{"compound": "orthorhombic Co2PdNi", "space_group": "#47", "method": "GGA-PBE", "remark": "without LO-TO splitting", "maximum zone-center phonon frequency (no LO-TO splitting) [cm⁻¹]": 245}
{"compound": "trigonal RhNi2", "space_group": "#164", "method": "GGA-PBEsol", "remark": "without LO-TO splitting", "maximum zone-center phonon frequency (no LO-TO splitting) [cm⁻¹]": 282}
{"compound": "hexagonal YZn3C2", "space_group": "#191", "method": "PET-OMat-S (machine-learned potential)", "remark": "without LO-TO splitting", "maximum zone-center phonon frequency (no LO-TO splitting) [cm⁻¹]": 341}
{"compound": "trigonal SnSSe", "space_group": "#164", "method": "PBE+D3(BJ)", "remark": "without LO-TO splitting", "maximum zone-center phonon frequency (no LO-TO splitting) [cm⁻¹]": 322}
{"compound": "Cd7HgS8", "space_group": "Cm", "method": "Stillinger-Weber (force field)", "remark": "without LO-TO splitting", "maximum zone-center phonon frequency (no LO-TO splitting) [cm⁻¹]": 379}
{"compound": "trigonal SnSi2Ge3", "space_group": "#156", "method": "PET-OMat-S (machine-learned potential)", "remark": "without LO-TO splitting", "maximum zone-center phonon frequency (no LO-TO splitting) [cm⁻¹]": 373}
{"compound": "orthorhombic CaMgF4", "space_group": "#65", "method": "GGA-PBE", "remark": "without LO-TO splitting", "maximum zone-center phonon frequency (no LO-TO splitting) [cm⁻¹]": 460}
{"compound": "Sr6N2BiAs", "space_group": "Fm-3m", "method": "PET-OMAD-S (machine-learned potential)", "remark": "without LO-TO splitting", "maximum zone-center phonon frequency (no LO-TO splitting) [cm⁻¹]": 416}
{"compound": "GaSbN2", "space_group": "P3m1", "system": "at 0.5 GPa", "method": "GGA-PBE", "remark": "without LO-TO splitting", "maximum zone-center phonon frequency (no LO-TO splitting) [cm⁻¹]": 633}
{"compound": "trigonal ordered In0.5Ga0.5P", "space_group": "#156", "system": "(0001) plane strained biaxially by -0.8%", "method": "GGA-PBE", "remark": "without LO-TO splitting", "maximum zone-center phonon frequency (no LO-TO splitting) [cm⁻¹]": 342, "measured": "unstrained In0.5Ga0.5P (alloy, F-43m): highest zone-centre phonon 372 cm⁻¹ (infrared transmission)"}
{"compound": "germanium monosulfide", "system": "2D form, biaxially strained in plane by +0.5%", "method": "GGA-PBE", "remark": "without LO-TO splitting", "maximum zone-center phonon frequency (no LO-TO splitting) [cm⁻¹]": 336}
{"compound": "cubic ordered In0.75Ga0.25Sb", "space_group": "#215", "method": "SevenNet-0 (machine-learned potential)", "remark": "without LO-TO splitting", "maximum zone-center phonon frequency (no LO-TO splitting) [cm⁻¹]": 163}
{"compound": "tetragonal MnFe", "space_group": "#123", "system": "(100) plane strained biaxially by -4.5%", "method": "MEAM (force field)", "remark": "without LO-TO splitting", "maximum zone-center phonon frequency (no LO-TO splitting) [cm⁻¹]": 234}
{"compound": "CuPt-ordered In2PAs", "space_group": "R3m", "system": "+1% uniaxial strain along [0001]", "method": "PBE+D3(BJ)", "remark": "without LO-TO splitting", "maximum zone-center phonon frequency (no LO-TO splitting) [cm⁻¹]": 299}
{"compound": "rock-salt HfN", "space_group": "Fm-3m", "method": "GGA-PBEsol", "remark": "without LO-TO splitting", "maximum zone-center phonon frequency (no LO-TO splitting) [cm⁻¹]": 509}
{"compound": "rhombohedral ZnIn2SiO6", "space_group": "#148", "method": "SevenNet-l3i5 (machine-learned potential)", "remark": "without LO-TO splitting", "maximum zone-center phonon frequency (no LO-TO splitting) [cm⁻¹]": 696}